Simulation summary

LDA gives LaCuOSe in P4/nmm a volume of 16.9 Å³/atom. As measured, it has a volume of 18.19 Å³/atom (diffraction).
MACE-MPA-0 (machine-learned potential) gives Pd₃Ni₃Cd₂N₂ in P4mm (remark: doubtful: it relaxed to a cell whose proportions differ from the given one's by over 8%; without LO-TO splitting) a top zone-centre optical mode of 580 1/cm.
rigid-ion Morse (force field) predicts that rhombohedral BaTiO₃ (remark: doubtful) has a relative energy vs. the Amm2 polymorph of -0.01 meV per atom.
PBEsol gives MgTc₄O₈ in R-3m (using the MgMn₄O₈ cell parameters) an average nearest-neighbor distance of 2.024 Å and an average nearest-neighbor distance at the 6-coordinate Tc site of 2.049 Å.
PBEsol predicts that GeSn₂SSe₂ in P3m1 (remark: without LO-TO splitting) has a top zone-centre optical mode of 212 1/cm.
PBE gives NiSi in Pmmn a calculated bandgap energy of 0.00 eV. As measured, NiSi (Pnma) has a band gap of 0 eV (metallic, no gap).
PBEsol predicts that Si₅C₃Ge₂ in Cm ([001] axis strained uniaxially by +1.2%) (remark: doubtful) has a strain energy of 1.564 meV per atom.
r2SCAN gives MoReS₂Te₂ in P3m1 ([0001] axis strained uniaxially by +1.6%) a DOS within ~0.2 eV of EF of 0.416 states/eV per atom.
PBE predicts that CuBiTe₂ in R3m (under 2 GPa pressure) has a volume strain εV of -5.447 %.
LDA predicts that SrW6O18 in P6/mmm has a DOS within ~0.4 eV of EF of 0.174 states/eV per atom.
LDA predicts that TiMoCN in P3m1 ([0001] axis strained uniaxially by -1%) has a DOS within ~0.2 eV of EF of 0.868 states/eV per atom and a mean Fermi speed of 2.625 10⁵ m/s.
PBEsol predicts that TaNb₃N₄ in Imm2 has a maximum distance from Nb to its first-shell neighbors of 2.204 Å.